{"compound": "Y2ScAlO6", "space_group": "P-6m2", "system": "+1% biaxial strain in the (0001) plane", "method": "MACE-MPA-0 (machine-learned potential)", "energy difference ΔE with respect to the unstrained lattice [meV per atom]": 1.611, "average in-plane stress (σxx + σyy)/2 (tensile > 0) [GPa]": 1.965}
{"compound": "In2O3", "space_group": "C2/m", "experimental value": "In2O3 (Ia-3): optical gap 3.7 eV (roughly, the onset of strong absorption, above a weak onset, at an unstated temperature)", "method": "PBEsol", "calculated VBM–CBM gap [eV]": 0.9}
{"compound": "CoPtPdZn", "space_group": "Pmm2", "system": "-2% biaxial strain in the (100) plane", "method": "SevenNet-l3i5 (machine-learned potential)", "cell volume per atom [Å³/atom]": 14}
{"compound": "LiAgGeS3", "space_group": "P21", "system": "+1% biaxial strain in the (001) plane", "method": "PBE", "energy difference ΔE with respect to the unstrained lattice [meV per atom]": 0.854, "average in-plane stress (σxx + σyy)/2 (tensile > 0) [GPa]": 0.628}
{"compound": "PdAuBi8", "space_group": "C222", "method": "PBEsol", "density of states N(E) averaged over approximately EF ± 0.2 eV [states/eV per atom]": 0.581}
{"compound": "ThNi4Al8", "space_group": "I4/mmm", "method": "PBEsol", "cell volume per atom [Å³/atom]": 15}
{"compound": "gamma-AgI", "system": "+3% biaxial strain in the (001) plane, other dimensions held", "experimental value": "unstrained AgI (sphalerite, F-43m): refractive index 2.22 (at 589 nm); unstrained AgI (zincblende, F-43m): electronic permittivity 4.9", "method": "PBE", "lowest zone-centre optic mode frequency (negative when imaginary) [1/cm]": 72.74, "one-third of the trace of the high-frequency dielectric tensor": 4.937, "n∞ (orientational average)": 2.222}
{"compound": "CoFe", "space_group": "Pmm2", "method": "AM05", "remark": "doubtful: it includes the strain energy of another functional's geometry", "formation enthalpy [eV atom⁻¹]": 0.0}
{"compound": "LaInTe3", "space_group": "P3m1", "method": "MACE-MPA-0+D3(BJ) (machine-learned potential)", "formation enthalpy [eV atom⁻¹]": -0.8}
{"compound": "PbSrFeBiO6", "space_group": "F-43m", "method": "CHGNet 0.3.0 (machine-learned potential)", "remark": "not the ground state", "cell volume per atom [Å³/atom]": 14}
{"compound": "rhombohedral Sb2Se3", "experimental value": "Sb2Se3 (Pnma): density 5.81 g/cm³ (300 K); Sb2Se3 (R-3m): a = 4.02 Å (film, 15 nm, RHEED)", "method": "PBE+D3(BJ)", "density [g/cm³]": 6.095, "mean distance to the closest neighbouring atom [Å]": 2.833, "lattice parameter a [Å]": 4.019, "c [Å]": 28.07, "⟨d⟩ from the Sb site to its 6 NNs [Å]": 2.886}
{"compound": "MAX-phase V2GaN", "system": "-1% uniaxial strain along [0001]", "method": "CHGNet 0.3.0 (machine-learned potential)", "energy difference ΔE with respect to the unstrained lattice [meV per atom]": 0.517, "uniaxial stress (tension positive) [GPa]": -1.325}
{"compound": "InFeMo2O8", "space_group": "P1", "method": "r²SCAN", "largest local spin magnetic moment μ_spin [Bohr magnetons]": 3.730}
{"compound": "In2Ga2AlN5", "space_group": "C2221", "method": "revPBE+D3(BJ)", "calculated VBM–CBM gap [eV]": 0.7}
{"compound": "MnGeS2", "space_group": "C2/m", "system": "on the lattice of MnSnS2", "method": "PBE", "largest local spin magnetic moment μ_spin [Bohr magnetons]": 4.310}
{"compound": "IrCu", "space_group": "P-6m2", "system": "-2.25% uniaxial strain along [1-100]", "method": "PBE", "calculated VBM–CBM gap [eV]": 0.0}
{"compound": "2H-WSe2", "method": "PBE+D3(BJ)", "lowest zone-centre optic mode frequency (negative when imaginary) [1/cm]": 26.55, "one-third of the trace of the high-frequency dielectric tensor": 13.09}
{"compound": "Bi3Se4Br", "space_group": "C2/m", "method": "PBEsol", "lattice parameter a [Å]": 20.44, "lattice constant b [Å]": 4.057, "c [Å]": 11.96, "density [g/cm³]": 7.571, "mean distance to the closest neighbouring atom [Å]": 2.813, "β (conventional cell) [degrees]": 115.2}
{"compound": "KNaH2S2", "space_group": "Pm", "system": "-0.5% biaxial strain in the (001) plane", "method": "PBE", "lattice constant b [Å]": 4.924, "c [Å]": 6.344, "density [g/cm³]": 1.645, "mean distance to the closest neighbouring atom [Å]": 1.860, "minimum distance from H to its nearest neighbors [Å]": 1.355, "maximum distance from H to its first-shell neighbors [Å]": 1.356}
{"compound": "Sn7Si5", "space_group": "P3m1", "system": "-1% biaxial strain in the (0001) plane", "method": "PBEsol", "cell volume per atom [Å³/atom]": 28}
{"compound": "Hf2S2SeTe", "system": "free-standing 2D crystal, -2.4% biaxial strain in its plane", "method": "SevenNet-l3i5 (machine-learned potential)", "energy difference ΔE with respect to the unstrained lattice [meV per atom]": 10.73, "mean in-plane 2D stress (positive = tensile) [N/m]": -1.830}
{"compound": "ordered Ga0.5Al0.5N", "space_group": "P3m1", "method": "PW91", "calculated VBM–CBM gap [eV]": 2.7}
{"compound": "gaspéite (NiCO3)", "method": "r²SCAN", "remark": "doubtful", "me* [m_e]": 4.55}
{"compound": "MnP-type IrSi", "method": "PBE", "density of states N(E) averaged over approximately EF ± 0.4 eV [states/eV per atom]": 0.382}
{"compound": "Hg3SSeTe", "space_group": "P3m1", "system": "+1.6% biaxial strain in the (0001) plane", "method": "revPBE", "energy difference ΔE with respect to the unstrained lattice [meV per atom]": 3.430, "average in-plane stress (σxx + σyy)/2 (tensile > 0) [GPa]": 1.079}
{"compound": "antifluorite Li2Te", "system": "at 2 GPa", "experimental value": "Li2Te (Fm-3m) at ambient pressure: volume 22.93 Å³/atom (diffraction)", "method": "CHGNet 0.3.0 (machine-learned potential)", "cell volume per atom [Å³/atom]": 21}
{"compound": "HfSi4C3Ge2", "space_group": "P3m1", "method": "PBEsol", "density of states N(E) averaged over approximately EF ± 0.2 eV [states/eV per atom]": 0.245}
{"compound": "Fe2OTe", "space_group": "P2_1/m", "system": "on the lattice of Co2OTe", "method": "PBE", "mean distance to the closest neighbouring atom [Å]": 2.232, "⟨d⟩ from the Fe site to its 3 NNs [Å]": 2.157}
{"compound": "6H-ZnSe", "system": "+3% uniaxial strain along [1-100], other dimensions held", "experimental value": "unstrained ZnSe (zincblende): electron mass 0.17 m_e (density-of-states)", "method": "r²SCAN", "me* [m_e]": 0.13}
{"compound": "Nb2WMoSe8", "space_group": "Imm2", "method": "GFN1-xTB (tight binding)", "density of states N(E) averaged over approximately EF ± 0.4 eV [states/eV per atom]": 0.550}
{"compound": "Ge2SbGaSe5", "space_group": "P3m1", "method": "LDA", "remark": "without LO-TO splitting", "ω_max(Γ) [1/cm]": 219}
{"compound": "GeSb2Te4", "system": "sheet", "method": "MACE-MPA-0 (machine-learned potential)", "formation enthalpy [eV atom⁻¹]": -0.1}